- PtS2 (Fd-3m): DFT-r2SCAN volume 20.8 Å³ per atom; vs experiment: PtS2 (P-3m1): volume 18.26 Å³/atom (diffraction)
- La3O2S (P-3m1): r2SCAN+rVV10+SOC volume 19.4 Å³ per atom
- Hf2RuCu (Fm-3m), uniaxial strain ∥ [110]: +1.6%: PET-OMAD-S (machine-learned potential) volume 16.7 Å³ per atom
- Ca2C4N4SeS3 (P1): DFT-PBEsol volume 17.1 Å³ per atom
- ZnAlPS (R3m): DFT-r2SCAN volume 20.0 Å³ per atom
- η-AuSn4 (Ccce): AM05 volume 25.3 Å³ per atom; vs experiment: AuSn4 (Aea2): volume 24.84 Å³/atom (diffraction)
- InB4N5 (Imm2): DFT-r2SCAN volume 7.4 Å³ per atom
- Y2InP (C2/m): DFT-PBEsol volume 25.3 Å³ per atom